Calculated properties

crystal	symmetry	case	theory	remark	result	observed
Zr2VN	P6_3/mmc, hexagonal	-	DFT-r2SCAN	-	electronic DOS in a window of about ±0.2 eV centered on the Fermi energy 0.585 states/eV per atom; near-EF spin polarization -2.71 %; maximum site-projected spin moment 1.666 μ_B	-
SrHfCu2Sb4	P4mm, tetragonal	pressurized to 2 GPa	DFT-PBE	-	electronic DOS in a window of about ±0.2 eV centered on the Fermi energy 0.366 states/eV per atom	-
FeCoPtNi	Pmmm	-0.75% biaxial strain in the (001) plane	rVV10	-	total magnetic moment per atom 1.37 μ_B/atom	unstrained FeCoPtNi (alloy, Fm-3m): saturation moment per atom = 1.452 μB (50 K, isothermal magnetization)
ordered Pd2Ge0.5Si0.5	P-6m2, hexagonal	-	PET-OMat-S (machine-learned potential)	-	elastic tensor component C11 199.3 GPa; elastic tensor component C12 217.9 GPa; elastic tensor component C13 120.6 GPa; elastic tensor component C33 176.5 GPa; elastic tensor component C44 45.10 GPa	-
ordered PtSe0.5Te1.5	C2/m, monoclinic	-	DFT-PBEsol	-	calculated VBM–CBM gap 0.00 eV	-
Zr2TaMoC4	C2/m, monoclinic	biaxially strained by +3% in the (100) plane	DFT-PBE	-	mean atomic volume 12.3 Å³/atom	-
ordered Cd0.8Zn0.2Te	Cm, monoclinic	biaxially strained by -1% in the (001) plane	DFT-PBE	-	calculated minimum direct band gap 0.836 eV	unstrained Cd0.8Zn0.2Te (alloy, F-43m): band gap = 1.57 eV (300 K, optical transmission cut-on)
ordered Si0.5Sn0.5	P6_3/mmc, hexagonal	-	DFT-PBE	-	electronic DOS in a window of about ±0.2 eV centered on the Fermi energy 0.511 states/eV per atom; average Fermi velocity 9.961 10⁵ m/s	-
LuGa2AlO6	R3, rhombohedral	-	DFT-PBE	-	mean atomic volume 10.5 Å³/atom	-
zinc chloride	-	freestanding sheet, in-plane strain: -2%, biaxial	PBE+D3(BJ)	-	ionization potential 7.80 eV	-
Nb3Al5	Pmmm, orthorhombic	-	MACE-MPA-0 (machine-learned potential)	without LO-TO splitting	top zone-centre optical mode 362 cm^-1	-
tetragonal yttrium oxychloride	P4/nmm, tetragonal	shear strain of +2.25% between the [001] and [100] directions	DFT-r2SCAN	without LO-TO splitting	top zone-centre optical mode 524 cm^-1	-
GaSBr	Pmmn, orthorhombic	-2.4% [010] uniaxial strain	HSE06@PBE	-	calculated VBM–CBM gap 2.16 eV	-
Fe5Co4Pd	P4/m, tetragonal	-	EAM (force field)	-	mean atomic volume 11.7 Å³/atom	-
SiGe	Pmna	+4.5% shear strain between [100] and [010]	MS2	-	strain energy 6.346 meV/atom; shear stress 2.093 GPa	-
lithium arsenate	I4/mmm, tetragonal	-	SevenNet-0 (machine-learned potential)	-	bulk modulus K 90 GPa	-
NbW3C2N2	Pmm2	-1% biaxial strain in the (001) plane	PET-OMat-S (machine-learned potential)	-	mean atomic volume 10.5 Å³/atom	-
Nb2W2SSe7	Pm, monoclinic	biaxially strained by +1% in the (001) plane	PBE+D3(BJ)	-	mean atomic volume 20.5 Å³/atom	-
ordered Ta0.5Nb0.5P	Pc, monoclinic	-	PET-OMAD-S (machine-learned potential)	-	ΔHf -1.07 eV/atom	-
hafnium disulfide	P2_1/c, monoclinic	-	DFT-PBEsol	-	calculated VBM–CBM gap 0.68 eV	HfS2 (P-3m1): band gap = 1.9 eV
Ti2N2O	Cmc2_1, orthorhombic	biaxially strained by +0.75% in the (010) plane	DFT-PBEsol	doubtful	hole effective mass (harmonic mean over directions) 1.719 m0	-
ordered CdS0.5Se0.5	R-3m, rhombohedral	-	DFT-PBE	-	Voigt–Reuss–Hill shear modulus 30.19 GPa; Young's modulus E in the Hill approximation 78.66 GPa; elastic tensor component C11 105.1 GPa; elastic tensor component C12 47.01 GPa; elastic tensor component C13 47.20 GPa; elastic tensor component C33 104.7 GPa	-
Cd2ZnS3	P3m1	-	GW (G₀W₀@PBE)	-	calculated VBM–CBM gap 2.13 eV	-
rock-salt TaC	Fm-3m	-	DFT-PBEsol	-	bulk modulus K 347 GPa	bulk modulus = 330 GPa